Q: What does HSE06@PBE give for CuPt-ordered Ga$_2$PAs(11$\bar{2}$0) surface (3.9 Å thick)?
A: The computed min. direct gap is 2.627 eV.
Experimentally, GaP0.5As0.5 (alloy, F-43m) has a smallest direct gap of 2.04 eV (polycrystal, 1e+17 carriers per cm³, 300 K, electroreflectance).

Task: estimate the HSE06@PBE result for CuPt-ordered AlGaAs$_2$(11$\bar{2}$0) surface (10.1 Å thick).
Answer: computed min. direct gap 1.781 eV

Task: estimate the GGA-PBE result for a (110)-oriented film of AlN (aluminium nitride) (ca. 11 Å thick, outermost aluminum exchanged for gallium).
Answer: computed min. direct gap 2.541 eV

Q: What does PBE0@PBE give for a nanosheet of α-lead monoxide in P4/nmm (5-layer)?
A: The computed min. direct gap is 3.587 eV.
Experiment gives bulk PbO (P4/nmm) a smallest direct gap of 2.84 eV (300 K, optical absorption).